Computed values

Experimentally, CaTe (Fm-3m) at ambient pressure has a volume of 31.93 Å³/atom (diffraction). With r2SCAN+rVV10, we obtain for hexagonal CaTe (calcium telluride) [P6<sub>3</sub>/mmc] (at 1.5 GPa, started as NiAs type) a volume per atom of 31 Å3/atom. Calculations on orthorhombic Al<sub>3</sub>B<sub>2</sub>As<sub>5</sub> [Imm2] (-3% biaxial strain in the (100) plane) with PBEsol yield a volume per atom of 18 Å3/atom. In the lab, SrAg5 (P6/mmm) shows a volume of 21.47 Å³/atom (diffraction). Calculations on cubic SrAg<sub>5</sub> [F-43m] with PET-OMat-S (machine-learned potential) yield a volume per atom of 21 Å3/atom. Experimentally, unstrained Bi2O2Se (I4/mmm) has a volume of 18.49 Å³/atom (diffraction). With PBEsol, we obtain for tetragonal Bi<sub>2</sub>O<sub>2</sub>Se (bismuth oxyselenide) [I4/mmm] (+0.5% uniaxial strain along [001]) a volume per atom of 18 Å3/atom. With MACE-MPA-0 (machine-learned potential), we obtain for monoclinic Sr<sub>2</sub>Ni<sub>2</sub>In<sub>3</sub>Sn<sub>3</sub> [C2] a volume per atom of 25 Å3/atom. With PBEsol, we obtain for tetragonal CaPt<sub>2</sub>SiGe [I4mm] a volume per atom of 18 Å3/atom. Calculations on tetragonal Hf<sub>2</sub>Co [I4/mcm] with PBEsol yield a volume per atom of 17 Å3/atom. With optB88-vdW, we obtain for orthorhombic K<sub>2</sub>PdSe<sub>2</sub> [Immm] a volume per atom of 27 Å3/atom.